First-principles data

- Ge4Sn2S4TeSe (Cm): GGA-PBEsol (remark: without LO-TO splitting) top optical phonon 246 cm-1
- Ti6Zn2C (P4/mmm): PET-MAD-S 1.6 (machine-learned potential) (remark: without LO-TO splitting) top optical phonon 703 cm-1
- Ta2In (I4/mmm), on the lattice of V2In: PET-OMat-S (machine-learned potential) (remark: without LO-TO splitting) top optical phonon 219 cm-1
- 2H β-gallium selenide, 0.5 GPa: rev-vdW-DF2 (remark: without LO-TO splitting) top optical phonon 300 cm-1; vs lab value: GaSe (hexagonal layered (beta), P63/mmc) at ambient pressure: highest zone-centre phonon 306.4 cm⁻¹ (single crystal, Raman scattering)
- HfTiMnCo (P4mm): PET-OMat-S (machine-learned potential) (remark: without LO-TO splitting) top optical phonon 297 cm-1
- In<sub>3</sub>AlP<sub>4</sub> (Pm): r²SCAN (remark: without LO-TO splitting) top optical phonon 413 cm-1
- YMnF<sub>6</sub> (Fm-3m): r²SCAN (remark: doubtful: the run may have ended in a false, metastable or unconverged electronic or spin state; without LO-TO splitting) top optical phonon 593 cm-1
- Ba<sub>2</sub>LaNbO<sub>6</sub> (I4/m): HSE (remark: without LO-TO splitting) top optical phonon 784 cm-1
- WCuAl (P3<sub>1</sub>12): GGA-PBEsol (remark: without LO-TO splitting) top optical phonon 363 cm-1
- CdHgZn<sub>2</sub>Se<sub>4</sub> (Amm2): r²SCAN (remark: without LO-TO splitting) top optical phonon 199 cm-1
- LaHf<sub>2</sub>Hg<sub>3</sub>In<sub>6</sub> (C2/m): MACE-MPA-0 (machine-learned potential) (remark: without LO-TO splitting) top optical phonon 171 cm-1
- TiCu<sub>2</sub>Pt<sub>2</sub> (I4/mmm): HSE (remark: without LO-TO splitting) top optical phonon 277 cm-1
- W<sub>2</sub>IrRu (Cmmm): PET-MAD-S 1.6 (machine-learned potential) (remark: without LO-TO splitting) top optical phonon 212 cm-1
- Rb<sub>2</sub>SeBr<sub>4</sub> (I4/mmm), +1% (110) biaxial strain: SG4 (remark: without LO-TO splitting) top optical phonon 183 cm-1
- MgZnP (C2/m): PET-OMat-S (machine-learned potential) (remark: without LO-TO splitting) top optical phonon 312 cm-1
- La<sub>3</sub>BiO<sub>3</sub> (C2/m): SevenNet-l3i5+D3(BJ) (machine-learned potential) (remark: without LO-TO splitting) top optical phonon 432 cm-1
- MgCdZn2O4 (Amm2): GGA-PBEsol (remark: without LO-TO splitting) top optical phonon 572 cm-1
- tetragonal RbK2ReO4 (I-4), biaxial ε∥ = -0.8%, (001) plane: GGA-PBEsol (remark: without LO-TO splitting) top optical phonon 856 cm-1
- Ca<sub>3</sub>S<sub>2</sub>Te (P-3m1), -1.5% (0001) biaxial strain: r²SCAN (remark: without LO-TO splitting) top optical phonon 303 cm-1
- KGeP (R3m): GGA-PBEsol (remark: without LO-TO splitting) top optical phonon 353 cm-1
- MgCd<sub>2</sub>S<sub>3</sub> (P-3m1): r²SCAN (remark: without LO-TO splitting) top optical phonon 323 cm-1
- Cs2SrF4 (I4/mmm), +1% biaxial strain in the (001) plane: HISS+SOC (remark: without LO-TO splitting) top optical phonon 340 cm-1
- SrMgAl<sub>4</sub> (P6/mmm): GGA-PBEsol (remark: without LO-TO splitting) top optical phonon 319 cm-1
- La<sub>2</sub>YFe<sub>3</sub>Si<sub>6</sub> (C2/m), applied [100]–[010] shear of +1.12%: PET-OMAD-S (machine-learned potential) (remark: without LO-TO splitting) top optical phonon 392 cm-1
- Ca<sub>4</sub>CdAs (P4/mmm): GGA-PBEsol (remark: without LO-TO splitting) top optical phonon 190 cm-1
- InGa<sub>5</sub>P<sub>4</sub>As<sub>2</sub> (P1): GGA-PBEsol (remark: without LO-TO splitting) top optical phonon 373 cm-1
- Sr<sub>2</sub>TlTaO<sub>6</sub> (C2/m): GGA-PBEsol (remark: without LO-TO splitting) top optical phonon 769 cm-1
- In<sub>4</sub>GaPSb<sub>4</sub> (R3m): SevenNet-l3i5 (machine-learned potential) (remark: without LO-TO splitting) top optical phonon 273 cm-1
- Ta<sub>4</sub>Nb<sub>4</sub>NiPd<sub>3</sub> (I4mm): PET-OMAD-S (machine-learned potential) (remark: without LO-TO splitting) top optical phonon 223 cm-1
- V<sub>4</sub>NbC<sub>4</sub> (I4/m): PET-OMat-S (machine-learned potential) (remark: without LO-TO splitting) top optical phonon 701 cm-1
- Al2CO (I-42d), -2% uniaxial strain along [100]: GGA-PBEsol (remark: without LO-TO splitting) top optical phonon 808 cm-1
- ZnAlAsSe (R3m): PET-OMAD-S (machine-learned potential) (remark: without LO-TO splitting) top optical phonon 364 cm-1